Formula; Space group; System; Method; Remark; Result; experimental value
Fe3 Sn1; P63/mmc, hexagonal; spins alternating (0001) planes; DFT (LDA); -; magnetic moment 0.0 μB per atom; Fe3 Sn1 (P63/mmc): saturation moment per atom 1.7 μB (single crystal, 2 K, SQUID magnetometry)
Hf1 S4 Sn1; P-3m1, trigonal; at 1 GPa; PBE+D3(BJ); -; change in volume -2.826 %; -
Cu2 Fe1 Ge1 S4; I-42m, tetragonal; +1.6% uniaxial strain along [001]; SevenNet-0 (machine-learned potential); not the ground state; "energy relative to the unstrained cell 0.586 meV/atom; uniaxial stress, positive in tension 0.648 GPa"; -
Ni3Au2Cd3; Pmmm; +1.12% shear strain between [100] and [001]; DFT-PBE; -; calculated band gap 0.0 eV; -
Cd1 S2 Se2 Zn3; P3m1, trigonal; -; DFT-PBE; -; "elastic constant C13 35.21 GPa; elastic constant C33 113.2 GPa; elastic constant C44 20.55 GPa"; -
ε-molybdenum trioxide; -; -; DFT (LDA); -; volume 12 Å³ per atom; MoO3 (Pnma): volume 12.69 Å³/atom (diffraction)
N2 Nb1 V1; P-6, hexagonal; -; DFT-PBEsol; -; "lattice constant a 4.908 Å; lattice constant c 5.493 Å; density 7.471 g/cm³; mean distance to the nearest neighbour 2.109 Å; shortest distance from Nb to its first shell of neighbours 2.153 Å; longest distance from Nb to its first shell of neighbours 2.191 Å"; -
Sr2ZrNbO6; P4/mmm; -; DFT-PBEsol; doubtful: it includes the strain energy of another functional's geometry; formation energy -3.1 eV per atom; -
CaGe2 (calcium digermanide); I4/mmm, tetragonal; -; DFT-PBEsol; -; volume 21 Å³ per atom; -
Co9 Fe1; Amm2, orthorhombic; -; PET-OMat-S (machine-learned potential); -; formation energy 0.0 eV per atom; -
Na4Au2CSe; Amm2; -; revTPSS; doubtful; density of states within about 0.2 eV of the Fermi level 0.043 states/eV per atom; -
Ca2 Fe1 O6 Sb1; P21/m, monoclinic; at 3 GPa; DFT-PBE; not the ground state; "longest distance from Fe to its first shell of neighbours 2.115 Å; change in volume -2.250 %"; -